Within PBE+D3(BJ), OSn [No. 31] is found to have a V/N of 18.5 Å^3/atom. In experiments on OSn (P4/nmm), the volume is 17.48 Å³/atom (diffraction).
Within PBE+D3(BJ), an isolated sheet of 1T-Se2Ti (3 ML) is found to have an energy of cleavage of 0.61 J/m².
Within GGA-PBEsol, CoFePt2(110) surface [No. 47] (thickness t = 6.6 Å) is found to have a net magnetization of 1.44 μ_B/atom.
B substituting for C (site 1 of 6) in TiSi5C6 [P3m1] (5.56% B) was studied in HSE, where its calculated max. energy gap near E_F equals 0.527 eV, its calculated energy gap between occupied and unoccupied states equals 0.000 eV, its net spin magnetization integrated over the cell equals 0.997 Bohr magnetons and its max. atomic spin moment m_s equals 0.265 Bohr magnetons.
Within DFT-LDA, a cadmium-for-antimony substitution in BiSSbTe2 [No. 160] (1-in-7 replacement) (remark: doubtful: it includes the strain energy of another functional's geometry) is found to have a ΔE_sub of 0.17 eV.
Within PET-OMat-S (machine-learned potential), Fe3Ni(010) surface [No. 65] (thickness t = 3.9 Å) is found to have a surface energy σ of 2.34 J/m².
Within GGA-PBEsol, a niobium-for-zirconium substitution in ferroelectric orthorhombic O2Zr (1-in-8 replacement) is found to have a ΔE_sub of 3.28 eV.
Within r²SCAN, HfW(110) surface [No. 221] (thickness t = 11.6 Å) is found to have an electronic DOS in a window of about ±0.2 eV centered on the Fermi energy of 1.315 states/eV per atom.
Within GGA-PBE, Ga substituting for Sn (site 1 of 2) in Ag11CuSn4 [Fmm2] (1 in 8) is found to have a ΔE_sub of 0.03 eV.
Within PET-OMat-S (machine-learned potential), MoNb2TaW [No. 38] is found to have a bulk modulus K of 211 GPa.
Within PBE+D3, an isolated sheet of GaTe is found to have an electron affinity (EA) of 3.46 eV.
BaO12SrTe4 [No. 38] was studied in GGA-PBEsol (remark: doubtful: the cell and its end members may not have kept one structure), where its BaTe2O6–SrTe2O6 mixing energy (Cmcm endmembers as reference) equals 1.056 meV per atom.